Computed values

optB86b-vdW run on Ta2AgCu3 (P3m1) finished: atomic volume = 15.1 Å^3/atom
PET-OMAD-S (machine-learned potential) run on TaSi₃C₄ (P3m1) finished: ΔE_f = -0.12 eV per atom
revPBE run on TiCoSi (P6̄2m) finished: DOS near E_F (about ±0.2 eV) = 0.750 states/eV per atom
PET-MAD-S 1.6 (machine-learned potential) run on WTiCSi (R3m) finished: atomic volume = 12.9 Å^3/atom
PBEsol run on Pb₂BiTaO₆ (P4/mmm) finished: atomic volume = 15.0 Å^3/atom
PBE run on rocksalt CdS finished: atomic volume = 20.6 Å^3/atom; vs measured: CdS (F-43m): volume = 24.81 Å³/atom (diffraction)
PBE+D3(BJ) run on Zn₂SbI (P3m1), constrained to the Zn₂AsI lattice finished: avg. NN distance r_NN = 2.541 Å, average Sb-site bond length (4 nearest neighbors) = 2.461 Å
r²SCAN run on ordered Ta₀.₂Nb₀.₈P (C2/m) finished: DOS near E_F (about ±0.2 eV) = 0.562 states/eV per atom
r²SCAN run on 10H-SiC (P3m1), at p = 5 GPa finished: change in cell volume = -2.090 %
PET-OMAD-S+D3(BJ) (machine-learned potential) run on Na2Al2SSe3 (P3m1) finished: ΔE_f = -0.83 eV per atom
MACE-MPA-0 (machine-learned potential) run on Ce2YScO6 (P3m1), +3% shear strain between [0001] and [1-100] finished: E(ε) − E(0) = 2.588 meV per atom, shear stress component = 2.001 GPa
r2SCAN+rVV10 run on In₂O₃ (R3̄) finished: atomic volume = 13.3 Å^3/atom; vs measured: In2O3 (R-3c): volume = 12.61 Å³/atom (diffraction)
PBE+D3(BJ) run on HgFI (P4̄m2) finished: electron band mass = 0.14 m_0
LDA run on MnS (P6₃/mmc) (remark: not the ground state; doubtful: it relaxed to a cell whose proportions differ from the given one's by over 8%) finished: magnetic moment = 0.91 μB/atom
PBE run on FeMo₂ (P3̄m1), P3̄m1 site ordering, fraction of unlike pairs = 67% finished: magnetic moment = 0.67 μB/atom
PBE+D3(BJ) run on Zr2WMoS8 (Pm), +1% biaxial strain in the (001) plane finished: atomic volume = 19.2 Å^3/atom
LDA run on TaTiS₂Se₂ (C2/m), -0.75% isotropic strain within the (100) plane finished: DOS near E_F (about ±0.2 eV) = 0.421 states/eV per atom
PBEsol run on RuCo₅ (Amm2), -1.5% isotropic strain within the (100) plane finished: maximum distance from Co to its first-shell neighbors = 2.523 Å, out-of-plane strain ε_⊥ for the (100) orientation = 0.879 %
MACE-MPA-0 (machine-learned potential) run on ordered PtGe₀.₂₅Si₀.₇₅ (Pm) finished: atomic volume = 15.6 Å^3/atom
GFN1-xTB (tight binding) run on MoSi7C8 (R3m) finished: DOS near E_F (about ±0.4 eV) = 0.200 states/eV per atom
LDA run on ordered Sc₀.₅Ga₀.₅N (Cm), -0.75% isotropic strain within the (001) plane finished: atomic volume = 12.0 Å^3/atom
PET-OMat-S (machine-learned potential) run on Fe₂Co₃Ni₃ (Pmmm) finished: bulk modulus = 181 GPa
PBE run on PbVCO (P3m1), +0.75% [11̄00]/[0001] shear strain finished: DOS at the Fermi level = 0.219 states/eV per atom, mean carrier speed at the Fermi energy = 4.873 10⁵ m/s, E(ε) − E(0) = 0.011 meV per atom, shear stress component = 0.044 GPa
rev-vdW-DF2 run on MoTeO₆ (Pmn2₁), ε_biax = +2% in the (010) plane, all other strains zero finished: E(ε) − E(0) = 7.262 meV per atom, mean in-plane normal stress in the tension-positive convention = 4.902 GPa